First-principles data

corundum-type diindium trioxide by DFT (r2SCAN) → V/N 12.8 Å³/atom; vs measured: volume = 12.61 Å³/atom (diffraction)
lead(II) titanate (Pm-3m), pressurized to 8 GPa by PET-OMAD-S (machine-learned potential) → V/N 11.6 Å³/atom; vs measured: PbTiO3 (P4mm) at ambient pressure: volume = 12.62 Å³/atom (298 K, diffraction)
RuCuAl4 (Cmmm) by PET-MAD-S 1.6 (machine-learned potential) → V/N 13.9 Å³/atom
BaHfO2F2 (R3m), pressurized to 4.5 GPa by DFT-PBE → V/N 14.4 Å³/atom
InAlGa2N3P (Pm), -2% biaxial strain in the (001) plane by DFT (LDA) → V/N 13.6 Å³/atom
TaWMo2Ge4Si4 (Imm2) by DFT-PBE → V/N 14.8 Å³/atom
magnesium monosulfide (F-43m) by DFT (r2SCAN) → V/N 22.6 Å³/atom; vs measured: MgS (Fm-3m): volume = 17.61 Å³/atom (diffraction)
Ni (Fm-3m) by PET-OMat-S (machine-learned potential) → V/N 10.8 Å³/atom; vs measured: volume = 10.94 Å³/atom (diffraction)